DFT results

Formula & Symmetry & Case & Functional & Remark & Result & lab value \\
\hline
SiGe & P3m1 & at 4 GPa & rev-vdW-DF2 & - & volume 21 Å³ per atom & - \\
ordered Zr$_{0.5}$Ti$_{0.5}$O$_2$ & Cmmm, orthorhombic & ε$_{biax}$ = +2% in the (001) plane, all other strains zero & GGA-PBE & - & mean distance to the nearest neighbour 2.036 Å; shortest distance from Ti to its first shell of neighbours 2.021 Å; longest distance from Ti to its first shell of neighbours 2.027 Å & - \\
VSnS$_4$ & - & free-standing 2D crystal, in-plane uniaxial ε = +2%, ⊥ shortest lattice translation, other dimensions kept constant & PET-OMat-S (machine-learned potential) & - & energy relative to the unstrained cell 3.175 meV/atom; uniaxial stress, positive in tension 1.355 N/m & - \\
K$_2$BaSnO$_4$ & C2/m, monoclinic & +1.2% equibiaxial strain in (100) & HSE06@PBE & - & calculated smallest direct gap 3.320 eV & - \\
KScO$_2$ & R-3m, rhombohedral & - & GGA-PBE & - & calculated band gap 3.7 eV & - \\
ordered Sn$_{0.5}$Ge$_{0.5}$Se & R-3m, rhombohedral & +1.5% equibiaxial strain in (11-20) & GGA-PBE & - & lattice constant a 4.171 Å; lattice constant c 20.64 Å; density 5.663 g/cm³; mean distance to the nearest neighbour 2.902 Å; shortest distance from Ge to its first shell of neighbours 2.866 Å; longest distance from Ge to its first shell of neighbours 2.903 Å & - \\
Ta$_2$W$_2$MoN$_5$ & P3m1, trigonal & +1.6% equibiaxial strain in (0001) & GGA-PBEsol & - & strain normal to the (0001) plane -0.925 % & - \\
CoGeO$_3$ & C2/c, monoclinic & ferromagnetic & PBE0 & - & calculated band gap 3.6 eV & - \\
WMo$_2$GeSi$_5$ & Cm, monoclinic & -1.2% strain applied along the [010] axis & r²SCAN & - & lattice constant a 12.08 Å; lattice constant b 4.511 Å; lattice constant c 4.558 Å; density 8.015 g/cm³; mean distance to the nearest neighbour 2.590 Å; shortest distance from Ge to its first shell of neighbours 2.626 Å & - \\
ordered RbTa$_{0.5}$Nb$_{0.5}$O$_3$ & Pmm2, orthorhombic & - & GGA-PBEsol & doubtful & hole mass (harmonic mean over directions) 1.550 m_e & - \\
2H-WSe$_2$ & - & -3.6% strain applied along the [0001] axis & LDA & without LO-TO splitting & highest zone-center phonon frequency 313 cm⁻¹ & unstrained WSe2 (P63/mmc): highest zone-centre phonon 310 cm⁻¹ (resonant Raman scattering) \\
L11 NiCu & - & - & LAK & doubtful & density of states within about 0.2 eV of the Fermi level 0.730 states/eV per atom; spin polarisation near the Fermi level -59.01 % & - \\
Pt$_3$Ni$_5$Ge$_2$Si$_2$ & P3m1, trigonal & - & PET-OMat-S (machine-learned potential) & - & formation energy -0.4 eV per atom & - \\
Al4Se3S & P3m1 & - & PET-MAD-S 1.6+D3(BJ) (machine-learned potential) & - & volume 24 Å³ per atom & - \\
CsSnI$_2$Br perovskite & P4/mmm, tetragonal & +1% strain applied along the [100] axis & GGA-PBEsol & doubtful: the gap is so narrow that the bands may be crossed or inverted & calculated band gap 0.1 eV & unstrained CsSnI2Br (phase not stated): optical gap 1.37 eV (Tauc plot) \\
InCoO$_2$ & P4$_1$2$_1$2, tetragonal & - & PBE+U & - & volume 15 Å³ per atom & - \\